DFT results

r²SCAN predicts that VTcSi4 (vanadium technetium silicide) (P6422) has a formation energy of -0.49 eV per atom.
r²SCAN+rVV10 predicts that CuSn2Sb3 (Cc) has a net magnetization of 0.00 μ_B/atom.
r²SCAN gives the (10-10) surface of ZnSc2Ga2O7 (P63mc) a γ_surf of 1.24 J m-2.
r²SCAN predicts that Hf2SnV5S12 (hafnium tin vanadium sulfide) (P-1) (remark: the magnetic order is undecided) has a max. atomic moment of 1.96 μB, a magnetization of 0.00 T and an energy of the lowest non-ferromagnetic order relative to the ferromagnetic state of -2 meV per magnetic atom.
r²SCAN predicts that Ga5CrB6O18 (P-1) (remark: the magnetic order is undecided) has a max. atomic moment of 2.46 μB, a magnetization of 0.14 T and an energy of the lowest non-ferromagnetic order relative to the ferromagnetic state of 0.0 meV per magnetic atom.
HSE gives InAl2As3 (indium aluminum arsenide) (Cmc21) a theoretical smallest valence-to-conduction band separation at the same k-point of 2.08 eV.
r²SCAN gives Pb3TiO5 (lead titanium oxide) (Pmc21) a theoretical bandgap of 2.60 eV.
r²SCAN gives a (1 3 0) slab of LaRuSi2 (lanthanum ruthenium silicide) (Cmcm) a γ_surf of 1.55 J m-2.
a Pourbaix diagram (r²SCAN, with tabulated energies of ions and oxides) gives Ba27O26(O2) (I4/mmm) (pH: 7) an aqueous decomposition free energy ΔG_pbx at 1.23 V and pH 7 of 1.17 eV per atom, a fraction of non-O, non-H atoms dissolved or released as gas at pH 7 and 1.23 V of 100 % and a volume ratio of oxygen-containing solid products to the parent phase at pH 7 and 1.23 V of 0.0.
r²SCAN+D4 predicts that Ge4Te5 (P-3m1) has a formation energy of -0.02 eV per atom.
r²SCAN predicts that the (1 0 0) AgCuPtPdNa2 surface (P-1) (remark: on (100), O next to Ag and Na, H to Pt) has a ΔE‡_diss(H2O*, r²SCAN) of 0.48 eV and a H2O dissociation TS energy (r2SCAN) of -0.17 eV.
r²SCAN+rVV10 predicts that TiLiIO6 (R-3) has a formation energy of -1.62 eV per atom.
r²SCAN gives intermetallic Rh5Cu3Be8 (Pm-3m) a bulk modulus of 197 GPa.
r²SCAN gives a (1 0 1) slab of SrZrSe3 (strontium zirconium selenide) (Pnma) an ionization energy of 5.58 eV.
r²SCAN gives HfGe2 (hafnium germanide) (Fddd) a bulk modulus of 123 GPa.
r²SCAN+rVV10 predicts that intermetallic Os2TiSn (Fm-3m) has a bulk modulus of 262 GPa.
r²SCAN gives the (1 1 2) intermetallic Pd2CuAl surface (I4/mmm) a γ_surf of 1.56 J m-2.
a learned potential, on a structure that the potential relaxed and DFT didn't predicts that intermetallic CaGd2Ir2 (Pmmn) has a volume after relaxation with a machine-learning interatomic potential instead of DFT of 25.47 Å3/atom, a MLFF formation energy E_form of the MLFF-optimised structure without DFT re-optimisation of -0.525 eV per atom and a ΔE_MLIP vs. competing phases (MLIP-relaxed, not DFT-relaxed) of 89 meV atom⁻¹.
HSE predicts that Ba3SrO8 (R-3) has a theoretical bandgap of 4.26 eV.
r²SCAN gives RbTi5O8 (rubidium titanium oxide) (Cm) a theoretical bandgap of 0.00 eV.
r²SCAN gives Ti2BO (Cmcm) a shear modulus of elasticity of 159 GPa and a Young's modulus of 384 GPa.
HSE predicts that Li2CuCl4 (lithium copper chloride) (Imma) has a theoretical bandgap of 1.93 eV.
RPBE gives a (10-12) slab of Ca2PtCuAs2 (calcium platinum copper arsenide) (P-6m2) a ΔE_C (RPBE) of 3.06 eV.
r²SCAN gives Al10Ga4Ca2Sr10O32Te (I-4) a net magnetization of 0.00 μ_B/atom.